Simulation summary

* CsCl-type cobalt monoaluminide: GGA-PBEsol bulk modulus 194 GPa [observed: bulk modulus 162 GPa]
* BaCaGe₄O₁₀ (P1): SevenNet-l3i5+D3(BJ) (machine-learned potential) bulk modulus 110 GPa
* Ba₂CuSi (R3m): GGA-PBEsol bulk modulus 14 GPa
* Li₂Ga₂Se₃Te (C2): PET-MAD-S 1.6+D3(BJ) (machine-learned potential) bulk modulus 37 GPa